crystal  symmetry  system  method  result  experiment
ilmenite-type lithium tantalate  -  -  HSE06@PBE  calculated E_gap 6.2 eV  LiTaO3 (R3c): band gap 4.7 eV
MgZnSe2  P3m1  +1% uniaxial strain along [1-100]  DFT (r2SCAN)  frequency of the lowest Γ-point optical mode (negative values denote imaginary frequencies) 55.88 cm^-1  -
Pb2CGe  P-4m2, #115  -  MACE-MPA-0 (machine-learned potential)  E_f 0.9 eV atom⁻¹  -
lanarkite-type dilead molybdate  -  -1% [010] uniaxial strain  HSE06@PBE  calculated smallest valence-to-conduction band gap at the same k-point 4.249 eV  -
CoSe  P63/mmc  -  DFT-PBEsol  cell volume per atom 14 Å³/atom  volume 15.12 Å³/atom (diffraction)
Fe3Rh2Co3Ga2  P4mm, #99  -  RPBE  net spin moment 1.4 μB per atom  -
In2GaAlO6  R3, #146  -  DFT-PBE  calculated smallest valence-to-conduction band gap at the same k-point 2.141 eV  -
NiAg3  Cmmm, #65  -  EAM (force field)  shear modulus (VRH average) 40.51 GPa; isotropic Young's modulus in the Voigt–Reuss–Hill (VRH) scheme 109.0 GPa; Poisson's ratio ν_H in the Hill approximation 0.345; longitudinal sound velocity v_l (polycrystalline) 4.138 km/s; S-wave velocity of the polycrystalline material 2.012 km/s; elastic-constant Debye temperature T_D 267.9 K  -